DFT results

monoclinic Co3Si5Y2 [#15] | r²SCAN | volume per atom 14.6 Å^3/atom
cubic CdH6OsSr [#216] | HSE06 | theoretical E_g (direct) 3.99 eV
Ba3(BO3)P [P63/mmc] | r²SCAN | theoretical Kane energy at the minimum direct band gap 0.09 eV
cubic Be13Mg [#226] | r²SCAN | E_f 0.00 eV/atom
triclinic F2O3P4Si2 [#2] | r²SCAN+rVV10 | net magnetic moment μ 0.00 μB/atom
tetragonal Ga2MgS4 [#121] | r²SCAN+rVV10 | volume per atom 21.6 Å^3/atom [lab value: Ga2MgS4 (C2/c): volume = 20.81 Å³/atom (diffraction)]
monoclinic F4K2Pd [#12] | HSE06 | theoretical E_g (direct) 4.35 eV
Cs2NbO3F [Amm2] | HSE06 | theoretical E_g (direct) 4.72 eV